At the rev-vdW-DF2 level, Ca2CuSi (Amm2) shows an average volume per atom of 24.0 Å^3/atom.
At the r2SCAN+rVV10 level, In2LaO6Sc (R-3) shows an average volume per atom of 15.0 Å^3/atom.
According to r2SCAN meta-GGA, alpha-B (uniaxial strain ε = +0.75% along [11-20]) has an average volume per atom of 7.3 Å^3/atom. Measurements on unstrained B (R-3m) find a volume of 7.32 Å³/atom (diffraction).
At the GGA-PBEsol level, Sc2PSe (C2/m) shows an average volume per atom of 18.8 Å^3/atom.
According to r2SCAN+D3(BJ)+SOC, As2Ga6N3P (P31m) has an average volume per atom of 16.1 Å^3/atom.
According to vdW-DF3-opt2, ferroelectric orthorhombic HfO2 (uniaxial strain ε = -4.5% along [001]) has an average volume per atom of 10.8 Å^3/atom. In the lab, unstrained HfO2 (P21/c) shows a volume of 11.53 Å³/atom (diffraction).
At the GGA-PBEsol level, Ba2BrClF2 (P4mm) shows an average volume per atom of 23.8 Å^3/atom.
At the GGA-PBEsol level, F2K3N4Rb (Cm) (at a pressure of 10 GPa) shows an average volume per atom of 14.9 Å^3/atom.
According to AM05, CoLaY (Immm) has an average volume per atom of 24.7 Å^3/atom.
According to GGA-PBEsol, WMoSi2C4 (P3m1) (-1% uniaxial strain along [0001]) has an average volume per atom of 11.3 Å^3/atom.
According to PET-MAD-S 1.6 (machine-learned potential), In2GaAlP4 (P3m1) has an average volume per atom of 23.0 Å^3/atom.
According to MACE-MPA-0 (machine-learned potential), SeTi2 (P6_3/mmc) has an average volume per atom of 17.9 Å^3/atom. Measurements on SeTi2 (Pnnm) find a volume of 16.46 Å³/atom (diffraction).
According to revTPSS, Au2CaGeTi (I-4m2) has an average volume per atom of 19.8 Å^3/atom.
At the DFT-LDA level, WRuCu2 (I4/mmm) shows an average volume per atom of 12.7 Å^3/atom.
According to PET-OMat-S+D3(BJ) (machine-learned potential), BaAg2SnS2Se2 (C2) has an average volume per atom of 26.1 Å^3/atom.
At the HSEsol level, Pt5SeZn (P4/mmm) shows an average volume per atom of 15.4 Å^3/atom.
According to vdW-DF, I2Mg2SSb2Se3 (Cm) has an average volume per atom of 30.2 Å^3/atom.
According to PET-OMAD-S (machine-learned potential), sinoite (N2OSi2) ((010)-plane biaxial strain: -3%) has an average volume per atom of 11.4 Å^3/atom. Measurements on unstrained N2OSi2 (Cmc21) find a volume of 11.76 Å³/atom (diffraction).
According to r2SCAN+D3(BJ)+SOC, AlGa2In2Sb5 (R3m) has an average volume per atom of 31.0 Å^3/atom.
According to r2SCAN meta-GGA, MnFe2Si3 (Cmmm) has an average volume per atom of 13.2 Å^3/atom.
At the r2SCAN meta-GGA level, B2CaO6Ti (R-3c) shows an average volume per atom of 10.5 Å^3/atom.
According to DFT-LDA, Sr3OS2 (P-3m1) has an average volume per atom of 22.4 Å^3/atom.
According to HSE06 hybrid DFT, LuSeF (Cmcm) has an average volume per atom of 21.0 Å^3/atom.
At the GGA-PBEsol level, Ag3Pd (Pm-3m) shows an average volume per atom of 16.1 Å^3/atom.